First-principles data

1. Ga5In2P5Sb2 (R3m), at 0.5 GPa: r²SCAN average volume per atom 24 A^3/atom
2. Ti2WSe6 (P-6m2): r2SCAN+rVV10 average volume per atom 22 A^3/atom
3. Bi4Pt4Ti3 (I-42m), -1% biaxial strain in the (100) plane: PBEsol average volume per atom 22 A^3/atom
4. WVNbTaTe8 (Cm), +4.5% biaxial strain in the (100) plane: rVV10 average volume per atom 29 A^3/atom
5. C12H10N2Te2 (P1): rVV10 average volume per atom 12 A^3/atom
6. Ti3Mo2C2N3 (R3m), at 5 GPa: HSE06 average volume per atom 10 A^3/atom
7. Cd8NbMn3 (P3m1), at 10 GPa: PBEsol average volume per atom 17 A^3/atom
8. ZnMgTe2 (P3m1): PET-OMat-S (machine-learned potential) average volume per atom 32 A^3/atom
9. FeMn (Cmmm), -1.2% biaxial strain in the (010) plane: r²SCAN (remark: doubtful: it relaxed to a cell whose proportions differ from the given one's by over 8%) average volume per atom 13 A^3/atom
10. C5H4N2O2 (P21/m): HSE06+D3(BJ) average volume per atom 10 A^3/atom; vs lab value: volume 10.17 Å³/atom (293 K, diffraction)
11. BaCa2CuSnSiO8 (P3): PBEsol average volume per atom 13 A^3/atom
12. C2H3N (P21/c): PET-OMAD-S+D3(BJ) (machine-learned potential) average volume per atom 9 A^3/atom; vs lab value: volume 11.06 Å³/atom (201 K, diffraction)
13. FeUS3 (Cmcm), +2.4% uniaxial strain along [001]: PBEsol average volume per atom 16 A^3/atom
14. CaGa2Se2Te2 (Cccm), +1.2% biaxial strain in the (001) plane: r²SCAN average volume per atom 29 A^3/atom
15. RbCoS2 (R-3m): PET-OMat-S (machine-learned potential) average volume per atom 20 A^3/atom
16. Cu2SrO3 (Pmmn), at 5 GPa: PET-MAD-S 1.6 (machine-learned potential) average volume per atom 13 A^3/atom
17. Bi6Se4S2Te3 (C2/m): rev-vdW-DF2 average volume per atom 30 A^3/atom
18. Fe3N2 (I4/mmm), no spin: PBEsol average volume per atom 9 A^3/atom
19. Ni2Sr2As2N (C2/m): SevenNet-l3i5 (machine-learned potential) average volume per atom 20 A^3/atom
20. Ni4CuCo3 (Cm), +3% biaxial strain in the (001) plane: r²SCAN average volume per atom 11 A^3/atom
21. C6H4S4 (P21/c), at 6 GPa: PET-MAD-S 1.6+D3(BJ) (machine-learned potential) average volume per atom 11 A^3/atom; vs lab value: C6H4S4 (P21/c) at ambient pressure: volume 13.96 Å³/atom (150 K, diffraction)
22. RuZrTa6 (I4/mmm): r²SCAN average volume per atom 18 A^3/atom
23. Ca4Mn3Zn (Pmm2), at 4.5 GPa: PBEsol average volume per atom 22 A^3/atom
24. Cu3Ag7 (C2/m), at 4 GPa: HSE06 average volume per atom 15 A^3/atom